Calculated properties

compound  symmetry  case  method  remark  result  lab value
Mn2CoPd  P4/mmm  uniaxial [001] strain of -2%  DFT (LDA)  -  D(E) averaged from about 0.2 eV below to about 0.2 eV above EF 0.665 states/eV per atom; mean magnitude of the group velocity on the Fermi surface 3.054 10⁵ m/s; degree of spin polarisation around EF 47.24 %; maximum local spin moment 3.360 Bohr magnetons  -
ordered In0.75Al0.25P  P-43m  -1.2% biaxial strain parallel to (001)  DFT-PBE  -  harmonic average of the effective mass of holes over crystal directions 0.207 m0; strain-induced change in total energy 2.184 meV/atom; average in-plane normal stress (+ tensile, − compressive) -1.177 GPa  -
AlBP2  P3m1  -  HSE06@PBE  -  calculated lowest direct band-gap energy E_dir 1.770 eV  -
CoAl3  P4/mmm  +2.4% biaxial strain parallel to (001)  MEAM (force field)  without LO-TO splitting  maximum zone-center phonon frequency (no LO-TO splitting) 344 cm-1  -
Ga2Al2PAs3  P-4m2  -1% biaxial strain in the (001) plane  HSE06@PBE  -  calculated energy band gap 1.81 eV  -
EuScAl8  C2/m  uniaxial [010] strain of -2.25%  DFT (LDA)  -  unit-cell edge length a 12.10 Å; lattice constant b 4.152 Å; lattice parameter c 7.926 Å; calculated density 3.637 g/cm³; mean nearest-neighbor separation 2.642 Å; minimum first-shell distance around Eu 3.216 Å  -
CuBSe2  P3m1  -  PET-OMAD-S (machine-learned potential)  -  lowest Γ-point phonon frequency excluding acoustic modes (imaginary reported as negative) 83.89 cm-1  -
cubic perovskite SrCoO3  Pm-3m  -  PET-OMat-S (machine-learned potential)  -  volume per atom 11.5 Å³/atom  volume = 11.23 Å³/atom (diffraction)
MgZnIn4O8  F-43m  -  DFT-PBE  doubtful  harmonic average of the effective mass of holes over crystal directions 1.671 m0  -
TmNiSb  F-43m  -  DFT-PBEsol  -  calculated energy band gap 0.00 eV  band gap = 0.26 eV (polycrystal, 97% dense, Arrhenius fit of the intrinsic resistivity above 750 K)
MgPbSe2  R3m  -  DFT-PBEsol  without LO-TO splitting  maximum zone-center phonon frequency (no LO-TO splitting) 268 cm-1  -
TaNbNi2Al4  Cm  -  LAK  -  calculated energy band gap 0.00 eV  -
W2RhCo5  Amm2  -  PET-OMat-S (machine-learned potential)  -  lowest Γ-point phonon frequency excluding acoustic modes (imaginary reported as negative) 101.7 cm-1  -
Cs2Zn3N2Te  P6/mmm  -  PBE+D3(BJ)  doubtful: it includes the strain energy of another functional's geometry  ΔHf -0.10 eV/atom  -
Hf3VSe8  -  2D form, both in-plane lattice constants changed by +1.6%  PET-OMAD-S (machine-learned potential)  -  strain-induced change in total energy 4.033 meV/atom; average in-plane stress (tensile positive) 1.047 N/m  -
ZrW5N6  P-31m  uniaxial [1-100] strain of +0.5%  DFT-PBE  -  volume per atom 10.5 Å³/atom  -
ordered In0.75Sc0.25N  P3m1  in the In3AlN4 lattice  DFT-PBEsol  -  conduction-band effective mass 0.13 m0  -
trigonal Te  P3121  -  PBE+D3(BJ)  without LO-TO splitting  maximum zone-center phonon frequency (no LO-TO splitting) 128 cm-1  highest zone-centre phonon = 141 cm⁻¹ (Raman at room temperature)
MgCdZnO3  P3m1  -2% biaxial strain parallel to (11-20)  DFT-PBEsol  -  lowest Γ-point phonon frequency excluding acoustic modes (imaginary reported as negative) 107.2 cm-1  -
ordered Al0.75In0.25As  P-43m  -  GW (G₀W₀@PBE)  -  calculated energy band gap 1.98 eV  -
CsAlSe2  Fd-3m  -  DFT-PBEsol  without LO-TO splitting  maximum zone-center phonon frequency (no LO-TO splitting) 374 cm-1  -
α-GeTe  R3m  -  DFT-PBEsol  -  volume per atom 27.0 Å³/atom  GeTe (Fm-3m): volume = 27.27 Å³/atom (diffraction)
Cd5SeTe4  I4/mmm  -  MACE-MPA-0 (machine-learned potential)  -  B0 43 GPa  -
SnSe2  -  2D form  HSEsol  -  calculated energy band gap 0.53 eV  -
Sr2VTeO6  R-3m  -  PBE+U  -  maximum local spin moment 2.620 Bohr magnetons  -
In4Ga3P7  R3m  -  PET-OMat-S (machine-learned potential)  -  B0 64 GPa  -
SrCaZr2O6  Imm2  -  rigid-ion Morse (force field)  -  G_VRH 89.05 GPa; Hill-averaged Young's modulus 228.3 GPa; ΔE relative to P4/mmm -61.74 meV/atom; Poisson's ratio from the Hill-averaged bulk and shear moduli 0.282; polycrystalline longitudinal sound velocity 7.695 km s⁻¹; transverse sound velocity vt of the polycrystalline aggregate 4.242 km s⁻¹  -
Nb2CN  P3m1  -1.5% biaxial strain in the (0001) plane  DFT-PBEsol  -  D(E) averaged from about 0.2 eV below to about 0.2 eV above EF 0.629 states/eV per atom; average in-plane normal stress (+ tensile, − compressive) -1.902 GPa  -
KF  Fm-3m  +1.2% biaxial strain in the (111) plane  DFT-PBE  -  average high-frequency dielectric constant 1.947; long-wavelength index of refraction (isotropic average) 1.395; birefringence (ne − no) -0.004; lowest Γ-point phonon frequency excluding acoustic modes (imaginary reported as negative) 161.2 cm-1  unstrained KF (carobbiite, Fm-3m): refractive index = 1.362 (at 589 nm); unstrained KF (rock-salt, Fm-3m): electronic permittivity = 1.8
κ-carbide Co3AlC  -  strained +1.5% in shear between [110] and [001]  DFT-PBEsol  doubtful  D(E) averaged from about 0.2 eV below to about 0.2 eV above EF 0.492 states/eV per atom  -
TaCo2Ni  Pmm2  -  DFT-PBE  -  calculated density 11.82 g/cm³; mean nearest-neighbor separation 2.469 Å; unit-cell edge length a 2.735 Å; lattice constant b 3.517 Å; lattice parameter c 5.222 Å; ⟨dNN⟩ (Ta site, 12-fold coordination) 2.648 Å  -
cubic SrVO3  -  ↑↓↑↓ spin stacking of (001) planes  DFT-PBEsol  -  unit-cell edge length a 3.812 Å; calculated density 5.593 g/cm³; mean nearest-neighbor separation 2.063 Å  SrVO3 (Pm-3m): a = 3.85 Å (polycrystal, 80% dense, 295 K, powder X-ray diffraction)